Q: What does r2SCAN+rVV10 give for ScTe3 in Cmcm?
A: The volume is 28 Å³ per atom.

Task: estimate the DFT-r2SCAN result for Bi2Ti2O7 in P3_1.
Answer: volume 13 Å³ per atom

Q: What does DFT-r2SCAN give for LiAl4 in I4/m?
A: The volume is 16 Å³ per atom.

Task: estimate the DFT-PBEsol result for LaAg4Cd8 in I4/mcm.
Answer: volume 21 Å³ per atom

Q: What does r2SCAN+rVV10 give for stannite-type Ag2ZnSnS4?
A: The volume is 23 Å³ per atom.

Task: estimate the DFT-r2SCAN result for ZnGaSiAs3 in Cm.
Answer: volume 22 Å³ per atom

Task: estimate the r2SCAN+rVV10 result for half-Heusler FeZrTe.
Answer: volume 18 Å³ per atom

Task: estimate the DFT-r2SCAN result for GaVO4 in I-4.
Answer: volume 19 Å³ per atom

Task: estimate the r2SCAN+U result for delafossite CuCoO2 in R-3m (NSP calculation).
Answer: volume 10 Å³ per atom
As measured, CuCoO2 (R-3m) has a volume of 10.05 Å³/atom (diffraction).

Task: estimate the r2SCAN+rVV10 result for Li3AgPb2Te4 in P3m1.
Answer: volume 28 Å³ per atom

Q: What does DFT-r2SCAN give for ZnGa2GeN4 in Pmc2_1?
A: The volume is 11 Å³ per atom.

Q: What does DFT-PBEsol give for Ti6PtPb in Pm-3?
A: The volume is 17 Å³ per atom.

Task: estimate the r2SCAN+U result for CoSnTa2O8 in Immm.
Answer: volume 12 Å³ per atom

Task: estimate the optB86b-vdW result for (NH4)2BiTeF3 in P3m1.
Answer: volume 13 Å³ per atom

Task: estimate the r2SCAN+rVV10 result for InAs in Pbam.
Answer: volume 29 Å³ per atom
Measurements on InAs (F-43m) find a volume of 27.79 Å³/atom (diffraction).

Task: estimate the r2SCAN+rVV10 result for NaMg2Bi2 in C2/m.
Answer: volume 29 Å³ per atom